Computed values

Ag2TeCl6 (R-3) (R3 ordered phase, 67% dissimilar pairs) was studied in HSE12s, where its theoretical band gap equals 3.5 eV.

C2H3P (Cmc2_1) (lattice fixed to that of C2H3As) was studied in HSE06+D3, where its theoretical band gap equals 4.8 eV.

ScAuTe2 (I-42d) was studied in HSEsol, where its theoretical band gap equals 1.7 eV.

Within HSE06, Mn2NbTe6 (C2/m) ((010) plane strained biaxially by -0.8%) is found to have a theoretical band gap of 0.0 eV.

Within HSE06, BaTi2O5 (Pnma) (+0.8% uniaxial strain along [010]) is found to have a theoretical band gap of 4.4 eV. Measurements on BaTi2O5 (C2) find an optical gap of 3.4 eV (roughly, at an unstated temperature, from the optical absorption edge, on a single crystal).

Within GW (G0W0 from HSE06), In2Ga2B4AsP7 (P1) (P1 order with 26% unlike pairs) (remark: doubtful: a label or description may not fit the structure that was computed) is found to have a theoretical band gap of 1.0 eV.

Bi5Ta3In (P6/mmm) was studied in M06-SX, where its theoretical band gap equals 0.0 eV.

In2CuNi3 (P3m1) (lattice fixed to that of Au3CuIn2) was studied in HISS, where its theoretical band gap equals 0.0 eV.

Within HSE06, Sr2Sn2SeS3 (I4/mmm) is found to have a theoretical band gap of 0.3 eV.

Within SCAN0, PdZr2S6 (P-1) (lattice fixed to that of Ti2PdS6) is found to have a theoretical band gap of 1.7 eV.

CdSnBr6 (P-3) was studied in HSE03, where its theoretical band gap equals 1.4 eV.

Within HSE06, Au4K2AsP (C2) (I-4 configuration) is found to have a theoretical band gap of 1.0 eV.

CdSiN2 (I-42d) was studied in PBEsol, where its theoretical band gap equals 1.8 eV.

CdRuBa2N (P4/mmm) was studied in r2SCAN, where its theoretical band gap equals 0.0 eV.

Within r2SCAN, Cu4Pt5Mo (P4/mmm) ((001) plane strained biaxially by -1%) is found to have a theoretical band gap of 0.0 eV.

C6H12P2O8 (P-1) was studied in DD-r²SCANH, where its theoretical band gap equals 4.9 eV.

Within r²SCAN+D3(BJ), Al2BAs3 (Imm2) is found to have a theoretical band gap of 1.0 eV.

SnAu2BaSeO3 (P1) was studied in r2SCAN, where its theoretical band gap equals 1.2 eV.

Within HSE03, ZrCu3LiTe4 (P-43m) ([001]–[110] shear strain: +2.4%) is found to have a theoretical band gap of 2.0 eV.

Mn3MoB4 (Pm) was studied in PBEsol+DMFT, where its theoretical band gap equals 0.0 eV.

NbScSrBaO6 (R3) was studied in AK13, where its theoretical band gap equals 3.5 eV.

Within LDA, Ga2Na2SeTe3 (Fmm2) (lattice fixed to that of In2Ga2SeTe3) is found to have a theoretical band gap of 0.4 eV.

Within r²SCAN-L, Bi4InSe7 (P-3m1) ((0001) plane strained biaxially by +2%) is found to have a theoretical band gap of 0.0 eV.

Within LDA, MoRbO3Cl (P2_1/m) (lattice fixed to that of RbUO3Cl) is found to have a theoretical band gap of 1.3 eV.